PBE run on RbRh2BiSb (space group I4mm) finished: net spin moment = 0.00 μ_B/atom
PBE run on TaPt (space group Cmcm) finished: net spin moment = 0.00 μ_B/atom
r2SCAN+rVV10 run on CdTeO4 (space group P2/c) finished: theoretical electronic band gap = 1.29 eV
Our DFT code (r2SCAN) run on −1% strained diamond (111) with a mixed 2:1 H/OH termination finished: ionisation potential Ip = 3.86 eV
RPBE run on RhCu7(111) slab (space group Fm-3m) finished: final-state energy EFS for CH4 dissociation (adjacent fragments, RPBE) = 0.71 eV
PBEsol run on Rh4Ir5Au (space group P4mm) finished: net spin moment = 0.00 μ_B/atom
r2SCAN run on Rh2VSn (space group Fm-3m) finished: net spin moment = 0.74 μ_B/atom
r2SCAN run on cubic perovskite CsCaF3 finished: net spin moment = 0.00 μ_B/atom
B3LYP-D3(BJ) saddle energies with OrbMol vibrations in Eyring rates run on HF with O=C(O)C(F)(F)Cl at 240 °C and 15000 Pa (remark: the pressure is the additive's, beside 1,000 Pa of HF) finished: share of the nitride etch rate (ER) from the helper molecule = 0.98, log10 of the nitride selectivity = 4.69
r2SCAN run on BaSrTi2O6 (space group R3m) finished: mass density = 5.54 g/cm^3, E_hull (compound itself excluded from the hull) = 9 meV per atom, atomization energy per atom = 6.45 eV per atom
r2SCAN run on LaInO3 (space group Imma) finished: mass density = 7.09 g/cm^3, atomization energy per atom = 5.74 eV per atom
r2SCAN run on LaCuSi (space group P63/mmc) finished: heat of formation = -0.67 eV per atom
r2SCAN+U run on BaMn2O3 (space group Immm) finished: net spin moment = 0.00 μ_B/atom
r2SCAN run on La2RhPt (space group Pm-3m) finished: volume = 23.6 Å³ per atom
r2SCAN run on cubic Ba2YTaO6(110) slab finished: surface energy = 1.46 J m-2
r2SCAN+U, scaled to measurement run on Ba2ZnWO6 (space group Fm-3m) finished: r2SCAN+U-derived photon energy of Mn(II) emission = 1.65 eV
Quantum ESPRESSO (PBE, equivalent core) run on Si–Si dimer with H2N– on the left atom and –OCH3 on the right under −0.5% applied strain finished: O 1s chemical shift = -0.03 eV, Si 2p binding energy shift of the left atom = 0.66 eV
PBE run on SrNb2CN2 (space group P-3m1) finished: heat of formation = -0.83 eV per atom
r2SCAN run on SrYAsS (space group R3m) finished: modulus of rigidity = 43 GPa, elastic modulus (E) = 105 GPa
r2SCAN run on K2NaAlP2 (space group Ibam) finished: mass density = 2.09 g/cm^3, E_hull (compound itself excluded from the hull) = -62 meV per atom, atomization energy per atom = 2.90 eV per atom [experimental value: K2NaAlP2 (phase not stated): density = 2.1 g/cm³ (orthorhombic, X-ray density)]
PBEsol, harmonic run on ordered Ba0.75Sr0.25Al2 (space group P4/mmm) finished: lowest non-acoustic phonon frequency at Γ using the PBEsol functional (negative values denote imaginary modes) = 44 1/cm, highest Γ-point phonon frequency without LO-TO splitting (PBEsol) = 338 1/cm, lowest phonon frequency at cell-doubling q-points (PBEsol, negative if imaginary) = 21 1/cm, PBEsol frequency of the most unstable phonon mode (negative, or 0 if no mode is unstable) = 0 1/cm, maximum phonon frequency (PBEsol) = 342 1/cm, centroid of the PBEsol phonon density of states = 168 1/cm
VASP (PBEsol with hybrid band edges) run on ZnSe grown at 1000 °C (anion share 1) with Na at a doping level of 10^18 cm⁻³ finished: log₁₀ of the charge carried by compensating defects in e per cm³ = 17.57, dopant supersaturation = -0.0479 eV
r2SCAN run on VRh (space group Cmmm) finished: volume = 13.4 Å³ per atom [experimental value: VRh (P4/mmm): volume = 13.58 Å³/atom (diffraction)]
PET-OMat, on slabs that it relaxed and DFT didn't run on BaPuN2 (space group R-3m) finished: ⟨γ⟩_Wulff (MLIP-only slab relaxation) = 0.33 J m-2, area fraction of the dominant facet family in the Wulff shape (slabs relaxed by MLIP only) = 64 %, flatness of the Wulff polyhedron from surface slabs optimised solely by an ML potential = 1.02, Wulff shape elongation (slabs relaxed with an MLIP only) = 1, equilibrium morphology sphericity from slabs optimized solely with a machine learning force field = 0.88
r2SCAN run on Ta2N3Cl (space group C2/m) finished: mass density = 7.64 g/cm^3, E_hull (compound itself excluded from the hull) = 86 meV per atom, atomization energy per atom = 6.51 eV per atom
rev-vdW-DF2 run on Cs2S (space group R-3m) finished: net spin moment = 0.00 μ_B/atom
DD-r2SCANH with spin-orbit coupling run on cubic BaSnO3 finished: DD-r2SCANH minimum direct gap minus fundamental gap = 0.38 eV
r2SCAN run on Th2ZnAs2O2 (space group P-4m2) finished: mass density = 8.80 g/cm^3, E_hull (compound itself excluded from the hull) = -22 meV per atom, atomization energy per atom = 5.93 eV per atom
r2SCAN+rVV10 run on Ba5Pt3Sb (space group R3m) finished: heat of formation = -0.78 eV per atom
r2SCAN run on B20 RhGe (space group P213) finished: net spin moment = 0.00 μ_B/atom
Our DFT code (PBE) run on TiN gate on 2.76 nm HfO2 with a 0.4 nm SiO2 interfacial layer, 2 N in the oxygen plane and 4 Ir in the plane of contact finished: Vth = 0.416 V, log₁₀ Jg = -7.18 A/cm², sheet carrier concentration in the channel = 4.53 10¹²/cm², Φm,eff = 4.62 eV, ideal work of adhesion = 4.05 J m-2
r2SCAN run on BaCeN2 (space group P4/nmm) finished: volume = 20.9 Å³ per atom